Calculated properties

As measured, NiPtSi (P-62m) has a resistivity of 273 μΩ cm (polycrystal, 300 K, four-probe). GGA-PBEsol predicts that tetragonal NiPtSi in P4/nmm has a min. optical phonon freq. at Γ (imag. as negative) of 98.05 1/cm, a basal-plane resistivity due to electron-phonon scattering at 300 K of 9.395 μΩ cm, a ρph(300 K) along c of 11.98 μΩ cm, an e-ph coupling constant of 0.110 and a mean free path of electrons at 300 K of 29.68 nm.
GGA-PBEsol gives monoclinic GaCsSe2 in C2/c an ε(0) of 9.
r²SCAN predicts that orthorhombic SnNi2Ba2SbGe4 in Amm2 has a mean atomic volume of 22 Å^3/atom.
r²SCAN predicts that orthorhombic BAlIn2N3P in Amm2 has a ΔEf of -0.4 eV atom⁻¹.
r²SCAN+SOC gives tetragonal ZnIrBa2N in P4/mmm (uniaxially strained by +2% along [110], zero transverse strain) a N(E) within ~0.2 eV of EF of 0.455 states/eV per atom, a strain energy of 2.159 meV per atom and an axial stress under uniaxial loading (tensile positive) of 1.349 GPa.
DFT-LDA gives rhombohedral PbZnPAs in R3m (fixed ZnSnPAs cell) a N(E) within ~0.2 eV of EF of 0.072 states/eV per atom.
AM05 gives tetragonal NiRuSc2 in P4/mmm (at 10 gigapascals) a mean atomic volume of 15 Å^3/atom.
GGA-PBEsol gives rhombohedral AlLuY2O6 in R-3 a mean atomic volume of 12 Å^3/atom.